Calculated properties

alpha-MgCl2 by PBE+D3 => calculated band gap E_g 5.49 eV [experimental value: band gap = 9.2 eV]
SnF2 (Fm-3m), (111) surface, 10.0 Å film by HSE06@PBE => calculated band gap E_g 4.14 eV
ilmenite-type ZnSnO3 (R-3), (0001) surface, 14.3 Å film by PBE+D3(BJ) => calculated band gap E_g 1.65 eV [experimental value: bulk ZnSnO3 (R-3): optical gap = 3.7 eV (at an unstated temperature, by optical absorption)]
HfZr2S6 (10-10) surface (P-3m1), 8.1 Å thick film by HSE06 hybrid DFT => calculated band gap E_g 2.03 eV
NaLi3H8N4 (C2) by HSE06@PBE => calculated band gap E_g 4.09 eV
3C-SiC by HSE03 => calculated band gap E_g 2.03 eV [experimental value: band gap = 2.3 eV (β (cubic, 3C))]
BN (P-6m2), 2D slab, 3-layer-thick film by HSE06@PBE => calculated band gap E_g 5.77 eV [experimental value: BN (P-6m2): optical gap = 5.83 eV (film, 1 layer, UV-vis absorption)]
CaHfO2F2 (11-20) surface (R3m), 7.3 Å thick film by HSE06@PBE => calculated band gap E_g 6.24 eV
SrI2 (001) surface (Pnma), 12.8 Å thick film by PBE0@PBE => calculated band gap E_g 5.05 eV
PdSn, slab cut parallel to the (010) plane, with a thickness of about 8 Å by DFT (PBE) => calculated band gap E_g 0.00 eV
Mg2ZnO3 (11-20) surface (P-3m1), 6.0 Å thick film by HSE06 hybrid DFT => calculated band gap E_g 2.84 eV
In2AlAsSb2 (F222) by r2SCAN+D3(BJ) => calculated band gap E_g 0.00 eV
BiSbSeTe2 (R3m), 2D slab, 1-layer-thick film by DFT-LDA => calculated band gap E_g 0.72 eV
CoNiB (010) surface (Ima2), 4.9 Å thick film by DFT (PBE) => calculated band gap E_g 0.00 eV
rutile-type SiO2 by HSE06 hybrid DFT => calculated band gap E_g 7.62 eV [experimental value: optical gap = 8.75 eV (single crystal, 290 K, optical absorption threshold)]
CaZrS3 (010) surface (Pnma), 3.7 Å thick film by DFT-LDA => calculated band gap E_g 2.04 eV